Computed values

V-Ru-Ga compound V<sub>5</sub>RuGa<sub>2</sub> [No. 115]
functional: DFT (PBEsol)
remark: doubtful
resistivity from phonons at 300 K (in the basal plane): 123.8 μΩ cm
resistivity from phonons at 300 K (along c): 226.4 μΩ cm
electron-phonon coupling constant λ: 1.150
electrons' mean free path at 300 K: 1.005 nm

Zr<sub>3</sub>TaC<sub>2</sub>N<sub>2</sub> [No. 166]
functional: DFT (PBEsol)
formation energy: -1.41 eV per atom

MgPbSSe [C2/m]
functional: DFT (PBEsol)
remark: doubtful
static dielectric constant: 40.9

Zn<sub>2</sub>Hg<sub>2</sub>SeTe<sub>3</sub> [No. 25]
functional: DFT (PBEsol)
highest zone-centre vibration of the computed cell: 183.0 cm⁻¹
shear modulus (Hill average): 18.05 GPa
Young's modulus (Hill average): 48.11 GPa
Poisson's ratio (Hill average): 0.333
longitudinal speed of sound in a polycrystal: 3.213 km/s
transverse speed of sound in a polycrystal: 1.609 km/s

K<sub>2</sub>AuAgS<sub>2</sub> (potassium gold silver sulfide) [No. 12]
functional: WC
mean electron effective mass: 0.35 electron masses

SnTe [P63/mmc]
functional: DFT (PBEsol)
remark: without LO-TO splitting
highest zone-center phonon frequency: 113 cm⁻¹

VS<sub>2</sub>IBr [No. 2]
functional: MACE-MPA-0+D3(BJ) (machine-learned potential)
remark: doubtful: it relaxed to a cell whose proportions differ from the given one's by over 8%
bulk modulus: 25 GPa

TiAl2 [Cmcm], on the lattice of MoAl2
functional: DFT (r2SCAN)
remark: doubtful
Drude plasma energy (mean over directions): 4.092 eV
resistivity times mean free path, ρλ (mean over directions): 13.29 10⁻¹⁶ Ω m²

Ba<sub>5</sub>CaGa<sub>2</sub>O<sub>2</sub> (barium calcium gallium oxide) [No. 139]
functional: r2SCAN+D4
density of states within about 0.4 eV of the Fermi level: 0.653 states/eV per atom

IrSnSe (iridium tin selenide) [No. 14]
functional: DFT (PBEsol)
remark: doubtful
static dielectric constant: 30.2

Al2SeSTe [Cc], on the lattice of Ga2SeSTe
functional: DFT (r2SCAN)
lowest optical phonon at the zone centre (negative if imaginary): 53.57 cm⁻¹

As3PSe6 [Pm], on the lattice of As3PTe6
functional: rVV10
lowest optical phonon at the zone centre (negative if imaginary): -104.4 cm⁻¹

clausthalite (lead(II) selenide), 2 GPa
functional: r2SCANh+SOC
computed band gap: 0.16 eV
expt.: PbSe (cubic, Fm-3m) at ambient pressure: band gap 0.28 eV (direct)

InGa<sub>3</sub>P<sub>3</sub>Sb [No. 160], (0001) in-plane biaxial strain of +0.5%
functional: DFT-LDA
energy relative to the unstrained cell: 0.568 meV/atom
mean in-plane stress, positive in tension: 0.778 GPa

Ti<sub>4</sub>Si<sub>3</sub>GeS<sub>4</sub> [No. 121]
functional: DFT (PBEsol)
density: 4.507 g/cm³
mean distance to the nearest neighbour: 2.496 Å
lattice constant a: 4.822 Å
lattice constant c: 15.10 Å
mean distance from the S site to its 4 nearest neighbours: 2.546 Å

hexagonal nickel nitride, +2.4% biaxial strain parallel to (10-10), zero out-of-plane strain
functional: DFT (PBEsol)
lowest optical phonon at the zone centre (negative if imaginary): 138.1 cm⁻¹

BaFeO3 [Pm-3m], -2.25% biaxial strain in the (001) plane
functional: PBEsol+DMFT
largest lasting moment of a d shell in the paramagnet: 3.706 μB
largest instantaneous moment of a d shell: 3.875 μB

HgZn<sub>5</sub>S<sub>3</sub>Se<sub>3</sub> [No. 156]
functional: hybrid DFT (HSE06)
computed smallest direct gap: 1.849 eV

Ti-Cr compound TiCr<sub>3</sub> [No. 71]
functional: SevenNet-0 (machine-learned potential)
remark: doubtful: it relaxed to a cell whose proportions differ from the given one's by over 8%
volume: 12.7 Å³ per atom

copper monosulfide [No. 186]
functional: DFT (PBEsol)
remark: without LO-TO splitting
highest zone-center phonon frequency: 333 cm⁻¹
expt.: CuS (hexagonal covellite, P63/mmc): highest zone-centre phonon 474.6 cm⁻¹ (powder, nanostructure, Raman spectroscopy)

ZnSiAsP [No. 24]
functional: MACE-MPA-0 (machine-learned potential)
volume: 20.9 Å³ per atom

Hf<sub>3</sub>ZrSe<sub>8</sub> (hafnium zirconium selenide) [No. 164]
functional: r2SCAN+rVV10
remark: without LO-TO splitting
highest zone-center phonon frequency: 267 cm⁻¹

Cs2NaAlBr6 [Fm-3m]
functional: PET-OMat-S (machine-learned potential)
formation energy: -1.63 eV per atom

AuCuBr<sub>6</sub> (gold copper bromide) [No. 148]
functional: PET-MAD-S 1.6 (machine-learned potential)
remark: without LO-TO splitting
highest zone-center phonon frequency: 190 cm⁻¹